| Formula | Space group | System | Method | Remark | Result | expt. |
|---|---|---|---|---|---|---|
| B2NSb | P3m1 | - | GGA-PBE | - | density ρ 5.343 g/cm^3; mean nearest-neighbour (NN) spacing 1.795 Å; lattice parameter a 3.228 Å; c-axis length 5.420 Å; mean distance d_avg of the 4 nearest atoms from the Sb site 2.202 Å | - |
| B2 VRu | Pm-3m, No. 221 | - | DFT-LDA | - | near-Fermi-level density of states (DOS, window half-width ≈ 0.2 eV) 1.477 states/eV per atom; avg. Fermi velocity vF 3.204 10⁵ m/s; largest local magnetic moment (spin contribution) 0.000 Bohr magnetons | - |
| ordered Sc0.6Al0.4N | Immm, No. 71 | - | GGA-PBEsol | - | E_f -1.7 eV atom⁻¹ | - |
| W3S5Se | - | freestanding sheet, +0.75% uniaxial strain along a shortest lattice vector | r2SCAN meta-GGA | - | lateral strain ε_lat (in-plane) -0.171 % | - |
| HfAlC2 | R-3m, No. 166 | - | MS2 | doubtful: it includes the strain energy of another functional's geometry | E_f -0.1 eV atom⁻¹ | - |
| WC-type TaC | P-6m2 | - | GGA-PBE | - | volume 12 Å³/atom | TaC (Fm-3m): volume 11.04 Å³/atom (diffraction) |
| LaNbSe4 | P-4m2, No. 115 | - | MACE-MPA-0 (machine-learned potential) | doubtful | volume 25 Å³/atom | - |
| Ba3In2O3Se3 | Imm2 | on the lattice of Ba3In2O3S3 | r2SCAN meta-GGA | doubtful | hole effective mass mh* harmonically averaged over directions 0.599 m_0 | - |